DFT results

With PBE+D3(BJ), we obtain for an isolated sheet of 4H-SnS$_2$ (3 layers) a calculated bandgap of 1.35 eV. Experiment gives bulk SnS2 (4-layer polytype, P63mc) a band gap of 2.22 eV (optical absorption).
Calculations on a (11$\bar{2}$0) slab of CaCuP (P6$_3$/mmc) (4.0 Å film) with rev-vdW-DF2 (remark: doubtful: it includes the strain energy of another functional's geometry) yield a surface energy σ of 1.19 J/m^2.
Calculations on an isolated sheet of Sc$_2$Se$_2$Te (R3m) (2 layers) with DFT-LDA (remark: doubtful) yield a conduction band minimum below the vacuum level of 5.46 eV.
With PBEsol+D3, we obtain for Ga$_5$AlP$_5$N (Cm) (remark: doubtful: it includes the strain energy of another functional's geometry) a ΔE$_{mix}$ vs. Cm Ga$_5$AlN$_6$ and Cm Ga$_5$AlP$_6$ of 79.95 meV/atom.
With LAK, we obtain for a (100) slab of R-Nb$_2$O$_5$ (19.4 Å film) (remark: doubtful: it includes the strain energy of another functional's geometry) a surface energy σ of 0.77 J/m^2.
With PET-MAD-S 1.6 (machine-learned potential), we obtain for HgSnNP (P3m1) a bulk modulus K of 71 GPa.
With GGA-PBEsol, we obtain for ordered GeTe$_{0.5}$Se$_{0.5}$ (R3m) a unit-cell parameter a of 4.041 Å and a lattice parameter c of 40.62 Å.
With DFT-LDA, we obtain for ordered Mg$_{0.5}$Zn$_{0.5}$Al$_2$O$_4$ (F$\bar{4}$3m) a heat of formation of -3.17 eV/atom.
Calculations on a (100) slab of BaAl$_4$ (I4/mmm) (4.5 Å film) with GGA-PBE yield a work function φ of 3.43 eV.
With PET-OMAD-S+D3(BJ) (machine-learned potential), we obtain for InSbSeTe2 (R3m) a Hill shear modulus of 17.86 GPa, a Hill Young's modulus E$_H$ of 48.20 GPa, a c$_{11}$ of 79.00 GPa, a c$_{12}$ of 39.07 GPa, a c$_{13}$ of 42.11 GPa and a c$_{33}$ of 75.95 GPa.
Calculations on inverse Heusler Mn$_2$RuSi (F$\bar{4}$3m) with vdW-DF (remark: doubtful: the average over energy may be far from the value at the Fermi level itself, and can even change the other way) yield a spin polarization near E$_F$ of 76.11 %.
Calculations on wurtzite CdS (P63mc) with GGA-PBE yield a V/N of 26.1 A^3/atom. In the lab, it shows a volume of 25.12 Å³/atom (diffraction).